Simulation summary

formula & space group & system & observed & method & result \\
\hline
PbTl2Se2O8 & R-3m & - & - & DD-RSH-CAM+SOC & calculated smallest valence-to-conduction band gap at the same k-point 6.026 eV \\
Cu4SnSiS6 & Cm & -3.6% biaxial strain in the (001) plane, other dimensions held & unstrained Cu2Sn0.5Si0.5S3 (alloy, Cc): band gap = 1.4 eV & r²SCAN & calculated smallest valence-to-conduction band gap at the same k-point 0.746 eV \\
orthorhombic Al$_{2}$Te$_{5}$ & Cmc2$_{1}$ & - & - & optB88-vdW & calculated smallest valence-to-conduction band gap at the same k-point 1.236 eV \\
tetragonal Sc$_{2}$Ba$_{2}$O$_{5}$ & P4/mmm & at the lattice parameters of Ba$_{2}$In$_{2}$O$_{5}$ & - & mBJ & calculated smallest valence-to-conduction band gap at the same k-point 3.459 eV \\
ZnBaTe2O7 & No. 40 & - & - & DD-r2SCANH & calculated smallest valence-to-conduction band gap at the same k-point 4.772 eV \\
tetragonal ordered Ge$_{0.5}$Si$_{0.5}$O$_{2}$ & I$\bar{4}$ & at the lattice parameters of SnSiO$_{4}$ & - & HSE06 & calculated smallest valence-to-conduction band gap at the same k-point 6.213 eV \\
rhombohedral TaAg$_{7}$O$_{6}$ & R3 & - & - & DD-RSH-CAM & calculated smallest valence-to-conduction band gap at the same k-point 2.307 eV \\
monoclinic Pb$_{2}$HgBr$_{4}$ & C2/m & - & - & HSE06 & calculated smallest valence-to-conduction band gap at the same k-point 2.096 eV; hole eff. mass (directional harmonic avg.) 0.428 m₀ \\
Na2RbPS4 & I-42m & - & - & LDA & calculated smallest valence-to-conduction band gap at the same k-point 2.514 eV \\
InAl7N8 & P3m1 & - & - & TASK & calculated smallest valence-to-conduction band gap at the same k-point 2.334 eV \\
cassiterite (SnO$_{2}$) & - & under biaxial strain of +2% in the (100) plane, other dimensions fixed & SnO2 (P42/mnm): band gap = 3.6 eV (n-type) & LC-ωPBE & calculated smallest valence-to-conduction band gap at the same k-point 7.870 eV \\
zinc-blende AlSb & - & - & smallest direct gap = 2.39 eV (extrapolated to 0 K) & RS-DDH & calculated smallest valence-to-conduction band gap at the same k-point 1.948 eV \\
orthorhombic ZnGeN$_{2}$ & Pna2$_{1}$ & - & band gap = 3.4 eV (beta-NaFeO2-type orthorhombic, powder, UV-vis diffuse reflectance) & AM05 & calculated smallest valence-to-conduction band gap at the same k-point 1.954 eV \\
cubic PtRb$_{2}$ & Fm$\bar{3}$m & - & - & GGA-PBEsol & calculated smallest valence-to-conduction band gap at the same k-point 1.632 eV \\
tetragonal Sr$_{4}$PBiO & I4mm & - & - & HSEsol & calculated smallest valence-to-conduction band gap at the same k-point 1.687 eV \\
orthorhombic BaTeI & Immm & - & - & sX-LDA & calculated smallest valence-to-conduction band gap at the same k-point 1.472 eV \\
trigonal PtHf$_{3}$S$_{3}$Se$_{5}$ & P3m1 & (0001) biaxial strain, ε = -2% & - & HSE06 & calculated smallest valence-to-conduction band gap at the same k-point 1.581 eV \\
wurtzite CdS & P6$_{3}$mc & (0001) biaxial strain, ε = +1.5% & unstrained CdS (P63mc): band gap = 2.42 eV (bulk) & M06 & calculated smallest valence-to-conduction band gap at the same k-point 2.604 eV \\
monoclinic CdBeSe$_{2}$ & Cm & (010) biaxial strain, ε = -1.5% & - & TASK & calculated smallest valence-to-conduction band gap at the same k-point 3.126 eV \\
hexagonal ZnNaAs & P$\bar{6}$m2 & - & - & HSE06 & calculated smallest valence-to-conduction band gap at the same k-point 1.057 eV \\
rhombohedral Al$_{5}$PBi$_{2}$Sb$_{2}$ & R3m & (0001) biaxial strain, ε = +0.8% & - & HISS & calculated smallest valence-to-conduction band gap at the same k-point 0.757 eV; strain energy E$_{s}$ 1.466 meV atom⁻¹; average in-plane stress (tensile positive) 1.031 GPa \\
CuGa2AsS2 & I-4m2 & +1% uniaxial strain along [100] & - & rSCAN & calculated smallest valence-to-conduction band gap at the same k-point 0.288 eV \\
spinel ZnGa2O4 & Fd-3m & -1% uniaxial strain along [111] & - & LC-ωPBE & calculated smallest valence-to-conduction band gap at the same k-point 10.10 eV \\
tetragonal AuNaRb$_{2}$O & P4/mmm & at the lattice parameters of K$_{2}$NaAuO & - & SCAN0 & calculated smallest valence-to-conduction band gap at the same k-point 2.401 eV \\